We ran PBE+U on TaMnLiO₄ (space group P4₃22) and found that its volume is 12.1 Å³ per atom.
We ran PBEsol on MoCr₂VN₄ (space group Pmm2) and found that its volume is 8.5 Å³ per atom.
We ran r²SCAN+D3(BJ) on 4H-SnS2 (space group P63mc) and found that its volume is 22.9 Å³ per atom.
When GaInNSb (space group P3m1) (+3% biaxial strain in the (0001) plane) is calculated with PBEsol, the volume is 22.3 Å³ per atom.
We ran PBE on Ti3CoPd2Ge3 (space group Amm2) and found that its volume is 15.2 Å³ per atom.
When FeCrNa₂O₄ (space group Imma) is calculated with PBE+U, the volume is 10.7 Å³ per atom.
When Ge₂CO₂ (space group I4̄m2) (-0.5% biaxial strain in the (001) plane) is calculated with SevenNet-l3i5+D3(BJ) (machine-learned potential) (remark: doubtful: it relaxed to a cell whose proportions differ from the given one's by over 8%), the volume is 13.3 Å³ per atom.
When zirconium titanate (ZrTiO₄) (space group I4̄m2) (+4.5% biaxial strain in the (001) plane) is calculated with PET-OMat-S (machine-learned potential), the volume is 13.7 Å³ per atom.
We ran PET-OMAD-S (machine-learned potential) on Sn₂Rb₂H₅Br (space group P4/mmm) (at 1 GPa) and found that its volume is 19.9 Å³ per atom.
We ran r²SCAN+rVV10 on La2Ni2Ga3Al (space group Amm2) and found that its volume is 19.7 Å³ per atom.
We ran PBEsol on titanium orthosilicate (TiSiO₄) (space group P2) (-0.5% biaxial strain in the (001) plane) and found that its volume is 15.8 Å³ per atom.
In experiments on Ga2S3 (Cc), the volume is 21.34 Å³/atom (294 K, diffraction). When monoclinic gallium(III) sulfide (space group Cc) is calculated with PBE+D3, the volume is 21.8 Å³ per atom.
When CoCdO₂ (space group P4̄m2) (+1% uniaxial strain along [110]) is calculated with MACE-MPA-0 (machine-learned potential), the volume is 14.4 Å³ per atom.
When W₃Ge₂Si₄ (space group Cm) is calculated with PBE, the volume is 14.2 Å³ per atom.
We ran MACE-MPA-0 (machine-learned potential) on InSn₃ (space group Pm3̄m) and found that its volume is 27.5 Å³ per atom.
When AuCuSn2 (space group Imm2) is calculated with SevenNet-0 (machine-learned potential), the volume is 21.6 Å³ per atom.
Measurements on unstrained ZrO2 (P21/c) find a volume of 11.72 Å³/atom (diffraction). We ran PET-OMat-S (machine-learned potential) on baddeleyite (zirconia) (-2.25% biaxial strain in the (010) plane) and found that its volume is 11.7 Å³ per atom.
When Cr₂HF (space group P4̄m2) (at 3 GPa) is calculated with PBE (remark: not the ground state), the volume is 9.7 Å³ per atom.
In experiments on LaTe2 (P4/nmm), the volume is 31.74 Å³/atom (diffraction). When lanthanum ditelluride (LaTe₂) (space group Pa3̄) is calculated with PBE+D3(BJ), the volume is 37.9 Å³ per atom.
In experiments on PbF4 (I4/mmm) at ambient pressure, the volume is 14.48 Å³/atom (diffraction). When lead tetrafluoride (PbF₄) (space group I4/mmm) (at 4 GPa) is calculated with vdW-DF-cx, the volume is 13.7 Å³ per atom.
When GeSiO4 (space group P21/c) is calculated with PBE, the volume is 8.9 Å³ per atom.
We ran PBEsol on Li2La2Ti3O10 (space group I4/mmm) (+1% biaxial strain in the (110) plane) and found that its volume is 11.5 Å³ per atom.
When BiMn6CoO12 (space group P1) is calculated with PBE+U, the volume is 10.8 Å³ per atom.
When RbYAl8 (space group C2/m) (+1% biaxial strain in the (010) plane) is calculated with PET-OMat-S (machine-learned potential), the volume is 22.2 Å³ per atom.
We ran WC on Ta₂CN (space group P4/nmm) (+1% biaxial strain in the (100) plane) and found that its volume is 10.9 Å³ per atom.
In the lab, ScAlO3 (Pnma) shows a volume of 9.30 Å³/atom (293 K, diffraction). We ran LDA on ScAlO3 (space group R3m) and found that its volume is 10.7 Å³ per atom.
When Ti (Im-3m) is measured, the volume is 17.68 Å³/atom (298 K, diffraction). We ran EAM (force field) on bcc titanium and found that its volume is 16.8 Å³ per atom.
When ZrHfSSe₃ (space group P3m1) (-0.75% biaxial strain in the (0001) plane) is calculated with PBE+D3(BJ), the volume is 23.3 Å³ per atom.
We ran rev-vdW-DF2 on zirconium tetrabromide (ZrBr₄) (space group P2/c) (-3% biaxial strain in the (001) plane) and found that its volume is 31.3 Å³ per atom.
We ran PET-MAD-S 1.6+D3(BJ) (machine-learned potential) on GaInSeTe (space group P6̄m2) and found that its volume is 29.7 Å³ per atom.
We ran SevenNet-0 (machine-learned potential) on BAlN2 (space group Cm) and found that its volume is 8.2 Å³ per atom.
We ran PBE on W3Mo2 (space group Fmmm) (+2% biaxial strain in the (001) plane) and found that its volume is 16.4 Å³ per atom.